{"formula": "orthorhombic Si3C", "sg": "Imm2, No. 44", "case": "(001)-plane biaxial strain: -4.5%", "xc": "LDA", "volume [Å³/atom]": 13.6}
{"formula": "trigonal Y3PS2", "sg": "P-3m1, No. 164", "xc": "PBEsol", "volume [Å³/atom]": 20.9}
{"formula": "Ba2AlTaO6", "sg": "Fm-3m", "xc": "LDA", "volume [Å³/atom]": 12.3}
{"formula": "rhombohedral AuLiH2", "sg": "R-3m, No. 166", "case": "ε_[11-20] = -1%, uniaxial", "xc": "MACE-MPA-0 (machine-learned potential)", "volume [Å³/atom]": 11.1}
{"formula": "NaMgP", "sg": "R-3m", "xc": "PET-MAD-S 1.6 (machine-learned potential)", "volume [Å³/atom]": 21.5}
{"formula": "monoclinic InKCs2Br3Cl", "sg": "Pm, No. 6", "xc": "r²SCAN", "volume [Å³/atom]": 41.0}
{"formula": "orthorhombic SnMnBaSb", "sg": "Cmcm, No. 63", "xc": "HISS", "volume [Å³/atom]": 31.0}
{"formula": "L12 scandium trialuminide", "sg": "Pm-3m, No. 221", "xc": "PBEsol", "volume [Å³/atom]": 16.9}
{"formula": "hexagonal WC", "sg": "P-6m2", "case": "+1.6% uniaxial strain along [0001]", "xc": "HSE06", "volume [Å³/atom]": 10.4, "experiment": "unstrained WC (P-6m2): volume = 10.32 Å³/atom (diffraction)"}
{"formula": "hexagonal SnRu", "sg": "P6_3/mmc, No. 194", "xc": "HISS", "volume [Å³/atom]": 19.3}
{"formula": "tetragonal BiSnCu2Au2", "sg": "I4mm, No. 107", "xc": "HSE06", "volume [Å³/atom]": 19.3}
{"formula": "rhombohedral SnAl2SrO6", "sg": "R-3, No. 148", "xc": "PBEsol", "volume [Å³/atom]": 13.3}
{"formula": "monoclinic B2AsP", "sg": "Cm, No. 8", "xc": "r²SCAN", "volume [Å³/atom]": 12.6}
{"formula": "güggenite (Cu2MgO3)", "xc": "r²SCAN", "volume [Å³/atom]": 10.0, "experiment": "volume = 9.94 Å³/atom (diffraction)"}
{"formula": "GdTaO4", "sg": "P2/c", "case": "+1% biaxial strain in the (001) plane", "xc": "PET-OMat-S (machine-learned potential)", "volume [Å³/atom]": 13.1, "experiment": "unstrained GdTaO4 (P2/c): volume = 12.61 Å³/atom (diffraction)"}
{"formula": "rock-salt strontium oxide", "case": "ε_[111] = -1.6%, uniaxial", "xc": "rigid-ion Morse (force field)", "volume [Å³/atom]": 16.9, "experiment": "unstrained SrO (Fm-3m): volume = 17.18 Å³/atom (diffraction)"}
{"formula": "AuAgCl6", "sg": "R-3", "case": "-1.5% biaxial strain in the (0001) plane", "xc": "r2SCAN+D3(BJ)-ATM", "volume [Å³/atom]": 23.2}
{"formula": "trigonal SnAl2Fe3", "sg": "P-3m1, No. 164", "xc": "r²SCAN", "remark": "doubtful", "volume [Å³/atom]": 13.8}
{"formula": "trigonal MoNaCsCl6", "sg": "P312, No. 149", "case": "(0001)-plane biaxial strain: +1.2%", "xc": "r²SCAN", "volume [Å³/atom]": 34.6}
{"formula": "orthorhombic GaAlCO", "sg": "Pmm2, No. 25", "xc": "PBEsol", "volume [Å³/atom]": 11.6}
{"formula": "orthorhombic Ga4Pt2ZrHf", "sg": "Amm2, No. 38", "case": "at a pressure of 8 GPa", "xc": "r²SCAN", "volume [Å³/atom]": 15.9}
{"formula": "SrZn2Al2", "sg": "I4/mmm", "xc": "r2SCAN+rVV10", "volume [Å³/atom]": 20.1}
{"formula": "BaMgPF", "sg": "P4/nmm", "xc": "vdW-DF-C09", "volume [Å³/atom]": 21.8}
{"formula": "cubic ZnCu2Ti", "sg": "F-43m, No. 216", "xc": "SevenNet-0 (machine-learned potential)", "volume [Å³/atom]": 13.6}